Simulation summary

Within Boltzmann equation in the hybrid HSE06, Cu2FeI4 [I-42m] (temperature: 300) is found to have a HSE06 mean relative line width of the phonon modes at room temperature from the Peierls-Boltzmann equation of 3.85 % and a wave-like tunneling fraction of κ_L at room temperature from the Boltzmann transport equation with HSE06 of 4.11 %. Within r²SCAN, intrinsic part, bands filled at 300 K, HfNi3Ge2 [C2/m] (remark: without its moments) is found to have a r2SCAN spin Hall conductivity with spin polarization parallel to the spin current of 166 ħ/e S/cm and a spin Hall conductivity σ_SH from the r2SCAN meta-GGA of 93 ħ/e S/cm. magnesium selenite [Pnma] was studied in HSE06+D3, where its ΔH_f equals -1.71 eV per atom. When MgSeO3 (phase not stated) is measured, the formation enthalpy is -900.34 kJ/mol, or -1.8663 eV/atom (298.15 K, solution calorimetry). BaHgS2 [Pmc21] was studied in r2SCAN, where its ΔH_f equals -1.39 eV per atom. Within r²SCAN, for one domain at 0 K, Sc2SnO5 [Amm2] is found to have an absolute value of the piezoelectric charge constant d_33 along the c axis of 0.5 pC/N. Within r2SCAN, Er2Ir3Sn5 [Cmc21] is found to have a ΔH_f of -0.67 eV per atom. The (211) surface of Y12Ni6Zn [Im-3] was studied in r2SCAN, where its electron work function equals 3.05 eV. CsLuCdTe3 [Cmcm] was studied in r²SCAN+rVV10, where its bulk modulus B_0 equals 23 GPa. Within r2SCAN, the (110) surface of CaBi4O9 [P2/c] is found to have a surface energy σ of 0.62 J/m^2. Within HSE06, DySiO [R-3m] (remark: 4f levels left out) is found to have a computed energy band gap of 1.16 eV. SmMg2Ga4 [Immm] was studied in r2SCAN (remark: 4f moments left out), where its magnetization M equals 0.00 μB/atom. Zr2GeAsTe2 [P-4m2] was studied in Eliashberg theory (on r²SCAN's linear response, with PBEsol's spin-orbit correction), where its linear specific heat coefficient γ_el (r2SCAN, incl. any SOC correction) equals 4.49 mJ/(mol K²), its r2SCAN superconducting critical temperature from the anisotropic Eliashberg equations with any spin–orbit coupling (SOC) correction applied equals 0.0 K, its dimensionless e-ph coupling constant equals 0.22, its r2SCAN superconducting transition temperature from isotropic Eliashberg theory including any spin-orbit correction equals 0.0 K, its λ_ep⟨(ħω)²⟩ in r²SCAN, including any correction for spin–orbit coupling equals 97 meV² and its ω_log (r2SCAN, with any SOC correction) equals 18.3 meV. Within r2SCAN, Pd4InGe [Pmc21] is found to have a ΔH_f of -0.53 eV per atom. Within r²SCAN+D4, ordered Hf0.2Ti0.8Se2 [P-3m1] is found to have a computed energy band gap of 0.00 eV. Within r²SCAN with the gap of HSE06, with independent particles, GaSiO3 [P-31m] is found to have a largest principal static electronic refractive index n(0) of 1.81 and a Wemple–DiDomenico oscillator energy of 9.8 eV. Within r²SCAN, from the optical spectrum, C40 vanadium disilicide [P6422] is found to have an ω_p,intra of 2.82 eV. Experimentally, it has a plasma energy of 2.75 eV (Drude fit to optical constants). Sc2NiIn8 [P4/mmm] was studied in r2SCAN, where its volume per atom equals 21.7 Å³ per atom. Within r²SCAN+rVV10, β-BaZn2As2 [I4/mmm] is found to have a volume per atom of 22.6 Å³ per atom. Experiment gives BaZn2As2 (Pnma) a volume of 23.19 Å³/atom (diffraction). Within Boltzmann equation in r²SCAN, Sc2SiTe [R-3m] (remark: without scattering by electrons; metallic, and in good metals electrons carry most of the heat; the lattice part leaves out scattering by electrons, so may be too high) is found to have a κ_e at room temperature (Wiedemann–Franz, r2SCAN) of 34.00 W/(m K), a lattice thermal conductivity anisotropy ratio κ_max/κ_min at room temperature (BTE, r2SCAN) of 1.03, a 300 K lattice thermal conductivity (LTC) in the lowest-κ direction from r2SCAN Boltzmann transport calculations of 8.75 W/(m K) and a Tr(κ_L)/3 (r2SCAN, T = 300 K) of 8.94 W/(m K). Nd3N2Cl [P63/mmc] was studied in r2SCAN, where its offset of the first spectral maximum above the first inflection equals 2.7 eV. Within r2SCAN, YSc4O(110) [Cmcm] is found to have a surface energy σ of 1.17 J/m^2. Within r2SCAN, Zn2Si2BiAs3 [C2] is found to have a κ_L along a at room temperature (BTE, r2SCAN) of 9.66 W/(m K), a lattice thermal conductivity along the b axis at room temperature (BTE, r2SCAN) of 9.44 W/(m K), a lattice thermal conductivity κ_L in the c direction at room temperature from the phonon BTE with the r2SCAN functional of 11.12 W/(m K), a phonon mean free path at 50% cumulative lattice thermal conductivity at room temperature (BTE, r2SCAN) of 211.6 nm, an average lattice thermal conductivity κ_L at room temperature without isotope scattering (Boltzmann transport equation, r2SCAN) of 10.35 W/(m K) and a four-phonon (4ph) share of scattering among the phonons responsible for heat transport at room temperature from the Peierls–Boltzmann equation in r2SCAN of 9.1 %. Within r²SCAN+DMFT at 600 K with a fixed double counting, V3Mn3Si2 [R3m] (double counting: fixed, bands: r2scan, kelvin: 600) is found to have a relative resistivity variation (assumed scattering rate 1/τ → 0.1/τ) of 51 %. Within perturbation theory (r²SCAN), Mg2TaN3 [Cmc21] is found to have an electronic relative permittivity ε_el provided to AMSET of 4.9.